First-principles data

Crystal  Space group  System  Functional  Remark  Result  experimental value
CaAu5  F-43m  -3% biaxial strain in the (111) plane, other dimensions held  PBEsol  -  nearest-neighbor distance averaged over all atoms 2.806 Å; shortest Au–neighbor distance in the first coordination shell 2.642 Å; largest Au–ligand distance in the first coordination shell 3.349 Å  -
wurtzite ZnO  P63mc  -  PBE  -  volume per atom 12.5 Å³ per atom  volume 11.90 Å³/atom (298 K, diffraction)
Al4PAs2Sb  Pmm2  +0.8% uniaxial strain along [100]  HSE06@PBE  -  calculated band-gap energy 1.35 eV  -
cubic SnSi3Ge4  P-43m  -  PBE+rVV10L  -  volume per atom 23.7 Å³ per atom  -
tetragonal TiZrMg2O6  P4/mmm  -  PBEsol  -  enthalpy of formation -2.55 eV per atom  -
InSbSe2Te  -  sheet  PBE  -  nearest-neighbor distance averaged over all atoms 2.839 Å; thickness t measured between outermost atomic centres 6.872 Å; a-axis lattice constant 4.137 Å; average of the 3 shortest interatomic distances from the In site 2.715 Å  -
rutile magnesium fluoride  P42/mnm  +1.6% uniaxial strain along [110], other dimensions held  r2SCAN  -  electron effective mass 0.53 m0  -
monoclinic Al3B5As8  Pm  at 6 GPa  PBE+D3(BJ)  -  largest As–ligand distance in the first coordination shell 2.131 Å; volumetric strain -6.686 %  -
orthorhombic Sn5C3  Pmm2  -  PET-MAD-S 1.6 (machine-learned potential)  -  bulk elastic modulus 94 GPa  -
h-BN  P63/mmc  -3% biaxial strain in the (0001) plane  GFN1-xTB (tight binding)  -  elastic strain energy 61.30 meV atom⁻¹; mean in-plane stress σ∥ (positive = tensile) -38.22 GPa  -
MgTiO3  P4mm  -  SevenNet-l3i5+D3(BJ) (machine-learned potential)  -  volume per atom 12.5 Å³ per atom  MgTiO3 (R-3): volume 10.25 Å³/atom (diffraction)
trigonal Sc2S2Se  P-3m1  -  PBE+D3(BJ)  doubtful  orientationally averaged effective hole mass (harmonic average) 1.169 m0  -
Al3PAs2  P3m1  -  r2SCAN  -  enthalpy of formation -0.67 eV per atom  -
ZrNb3Si4  Pmm2  -  PBEsol  -  volume per atom 15.9 Å³ per atom  -
CdCu3S4  P4mm  on the lattice of CdSn3S4  PBEsol  -  average DOS within approximately ±0.2 eV of the Fermi level 0.596 states/eV per atom  -
monoclinic Si2GeN4  P21/m  +2% uniaxial strain along [010]  PET-OMAD-S+D3(BJ) (machine-learned potential)  -  lowest optical phonon frequency at Γ (imaginary shown as negative) 127.9 cm-1  -